First-principles data

According to HSEsol, monoclinic LaAlN2 in P21/c, No. 14 has a net spin moment of 0.0 μ_B/atom.

At the DFT-PBEsol level, the hexagonal Nb4BAs3 (10-10) surface in P63/mmc, No. 194 shows a surface energy per unit area of 2.3 J m⁻².

At the DFT (r2SCAN) level, Li2NiSi in P42/mmc (spin-orbit: if heavy) shows a r2SCAN square-wire resistivity ρ (w = 8 nm, T = 300 K, any SOC correction included) of 28.1 micro-ohm cm.

At the Boltzmann equation in PET-MAD, on a structure that the potential relaxed and DFT didn't level, tetragonal CdSnP2 in P-4m2, No. 115 (temperature: 300) shows a mean lattice thermal conductivity κL at 300 K (BTE, machine learning potential) of 20.95 W/(m·K), a lattice thermal conductivity along the most conductive direction at 300 K from the Boltzmann transport equation with a machine-learned potential of 21.32 W/(m·K), a κL along the lowest-κ direction at 300 K (MLIP, BTE) of 20.19 W/(m·K), a lattice thermal conductivity anisotropy ratio κ_max/κ_min at 300 K (BTE, machine-learned potential) of 1.06, a κL,avg (300 K, isotopically pure, BTE, MLIP) of 22.43 W/(m·K) and an avg. phonon linewidth/frequency (300 K, BTE, ML potential) of 0.45 %. Measurements on CdSnP2 (chalcopyrite, I-42d) find a thermal conductivity of 14 W/(m K) (300 K).

According to DFT (r2SCAN), hexagonal LiRhBi in P63/mmc, No. 194 has an E_form of -0.3 eV atom⁻¹.

At the DFT (r2SCAN) level, the tetragonal HgIn2SnP4 (0 0 1) surface in I-42m, No. 121 shows a surface energy per unit area of 0.7 J m⁻².

At the r2SCAN+rVV10 level, trigonal LiYCd2Te4 in P3m1, No. 156 shows a G-modulus of 11 GPa and an elastic modulus (E) of 31 GPa.

At the hybrid DFT (HSE06) level, cubic CF4 in I-43m, No. 217 shows a theoretical minimum direct band gap of 12.39 eV.

According to r2SCAN+U, the (21-34) surface of Ca3WO6 in R-3 has a surface energy per unit area of 1.1 J m⁻².

According to Boltzmann equation in r2SCAN, monoclinic Ca2LaBiGe2O9 in P21/c, No. 14 (temperature: 300) has a mode-averaged phonon linewidth normalized by frequency at 300 K with the r2SCAN meta-GGA of 15.1 %.

At the DFT (r2SCAN) level, rhombohedral Li3Ti4O8 in R-3m, No. 166 shows an E_form of -2.9 eV atom⁻¹.

At the a fit to the RPA's screening (on r2SCAN's bands) level, monoclinic AgMgBe2AlTe5 in C2, No. 5 shows a screening wavenumber of 1.16 Å⁻¹.

At the r2SCAN+rVV10 level, hexagonal Li2C2 in P63/mmc, No. 194 shows a theoretical band gap of 2.8 eV.

At the DFT (r2SCAN) level, rhombohedral TbIn3F6 in R3, No. 146 shows a B0 of 10 GPa.

At the r2SCAN+rVV10 level, GeSb2Te4 in R3m shows a B0 of 33 GPa.

At the r2SCANh level, LiCu5Ta2Te8 in P-4m2 shows a net spin moment of 0.0 μ_B/atom.

At the hybrid DFT (HSE06) level, triclinic Ag3Cu3P2S8 in P1, No. 1 shows a theoretical band gap of 2.3 eV. When Ag1.5Cu1.5PS4 (alloy, Pmn21) is measured, the band gap is 2.37 eV (diffuse reflectance).

At the r2SCAN+U level, rhombohedral NiMnCr2O6 in R3, No. 146 shows a density of 5.42 g/cc and a formation energy with respect to competing phases of 24 meV atom⁻¹.

At the hybrid DFT (HSE06) level, delafossite CuInO2 in R-3m, No. 166 shows an E_form of -1.2 eV atom⁻¹.

At the r2SCAN+rVV10 level, monoclinic Tl2In10Sn3Te19 in C2, No. 5 shows a density of 5.84 g/cc, a formation energy with respect to competing phases of 25 meV atom⁻¹ and a cohesion energy of 3.01 eV atom⁻¹.

According to linear response in r2SCAN, tetragonal Mo2TcSi in P42/mmc, No. 131 (spin-orbit: if heavy) has a total EPC strength of 0.59.

At the hybrid DFT (HSE06) level, monoclinic Ca2Ru2O7 in P21, No. 4 shows a theoretical minimum direct band gap of 1.77 eV.

At the r2SCAN+U level, low-temperature 2H-BaMnO3 shows an average linear thermal expansivity at T = 300 K from a full QHA calculation with r2SCAN+U of 9.2 ×10⁻⁶ K⁻¹ and a percentage of the positive CTE contribution offset by negative-Grüneisen modes at 300 K (r2SCAN+U) of 5 %.

At the r2SCAN+U level, monoclinic FeB2P3O12 in C2, No. 5 shows a density of 3.13 g/cc and a formation energy with respect to competing phases of 41 meV atom⁻¹.

According to DFT (r2SCAN), rhombohedral HfTiTa3Nb3 in R-3m, No. 166 has an E_form of 0.1 eV atom⁻¹.

According to Boltzmann equation in r2SCAN, tetragonal Li2BeSiS4 in I-4, No. 82 (temperature: 300) has a lattice thermal conductivity (κxx + κyy + κzz)/3 at 300 K (r2SCAN, BTE) of 15.79 W/(m·K), a r2SCAN phonon thermal conductivity κph in the direction of poorest heat conduction at 300 K of 15.0 W/(m·K), a max/min LTC anisotropy at 300 K (DFT-r2SCAN + BTE) of 1.16, a mean relative phonon linewidth at 300 K (BTE, r2SCAN) of 0.91 % and a wave-like tunneling fraction of the lattice thermal conductivity at 300 K from the Boltzmann transport equation with r2SCAN of 0.77 %.

According to a photodiode's simulation (drift-diffusion, with HSE06's gap and AMSET on r2SCAN's bands), monoclinic MgZnGe2As4 in Pc, No. 7 has a bandwidth (BW) as a photodiode of 21.16 GHz, an efficiency-bandwidth product of 21.16 GHz, a photocurrent density at saturation of 2044.3 A/cm² and a quantum efficiency under 670 nm illumination of 100 %.

According to optB86b-vdW, orthorhombic Rb4O in Cmmm, No. 65 has a volume per atom of 51 A^3/atom.

According to r2SCAN+rVV10, tetragonal CaSnTe2 in P4/nmm, No. 129 has a G-modulus of 28 GPa and an elastic modulus (E) of 68 GPa.

At the hybrid DFT (HSE06) level, SbAsO3 in P21/c shows a theoretical band gap of 4.3 eV.

According to DFT (r2SCAN), monoclinic BaLaThAu3Bi4 in Cc, No. 9 has a G-modulus of 32 GPa and an elastic modulus (E) of 83 GPa.

At the r2SCAN, of the electrons alone, at long wavelengths level, hexagonal LiSrAsO4 in P63, No. 173 shows a birefringence of 0.019 and a refractive index (RI) of 1.686.